Simulation summary

tetragonal DyPt₂Si₂ (space group P4/nmm, no. 129), in the unit cell of LaPt₂Si₂ by DFT-PBEsol -> mean nearest-neighbor separation 2.599 angstrom, mean bond length between the Dy site and its 18 nearest neighbours 3.303 angstrom
hexagonal WMoS₂Te₂ (space group P6̄m2, no. 187) by r2SCAN+rVV10 (remark: doubtful) -> elastic stiffness constant C44 18.10 GPa, VRH Poisson's ratio 0.266
hexagonal CoBi (space group P6₃/mmc, no. 194) by DFT-PBEsol -> volume 18.0 Å³/atom
monoclinic ordered Ga₀.₇₅Al₀.₂₅N (space group Pm, no. 6), (001) biaxial strain, ε = -1% by PBE0@PBE -> calculated VBM–CBM gap 4.23 eV [lab value: Ga0.75Al0.25N (alloy): optical gap 4.2 eV (film, nanostructure, 10 K, approximate absorption edge, waveguide layer in GaN quantum dot heterostructure, photoluminescence excitation)]
Zn2NF (space group P-4m2), at 5 GPa by SCAN -> mean density of states in a window of roughly ±0.2 eV centred on E_F 0.084 states/eV per atom
monoclinic ordered Sn₀.₅Si₀.₅O₂ (space group P2, no. 3) by HSE06@PBE -> calculated VBM–CBM gap 4.05 eV
cubic Zr₃Tl (space group Pm3̄n, no. 223) by DFT (LDA) -> formation enthalpy -0.21 eV atom⁻¹
hexagonal Pd₃Pt₃GeSi₂ (space group P6̄, no. 174) by DFT-PBE -> mean density of states in a window of roughly ±0.2 eV centred on E_F 0.205 states/eV per atom
MnCoSn2O6 (space group R3), -2.4% biaxial strain in the (0001) plane by MACE-MPA-0 (machine-learned potential) -> strain energy per atom 12.57 meV atom⁻¹, mean biaxial stress (tension positive) -6.886 GPa
wurtzite zinc oxide, external pressure of 5 GPa by DFT-PBEsol -> volume 11.4 Å³/atom [lab value: ZnO (P63mc) at ambient pressure: volume 11.90 Å³/atom (293 K, diffraction)]
monoclinic ordered Mg₀.₇₅Zn₀.₂₅S (space group C2/m, no. 12), +2.4% (010) biaxial strain, out-of-plane dimension fixed by HSE06@PBE -> calculated E_g^dir 2.861 eV
kappa-Co₃AlC by WC -> volume 10.1 Å³/atom